[PBEsol+U] Bi2VSbO8 (I-4): atomic volume = 13.3 Å³/atom
[DFT-r2SCAN] Sn7Si (P-4m2): atomic volume = 33.2 Å³/atom
[DFT-PBEsol] LaRh2 (P6_3/mmc): atomic volume = 18.2 Å³/atom; vs lab value: LaRh2 (Fd-3m): volume 18.63 Å³/atom (diffraction)
[PET-OMAD-S+D3(BJ) (machine-learned potential)] Bi2SeTe2 (C2/m): atomic volume = 29.8 Å³/atom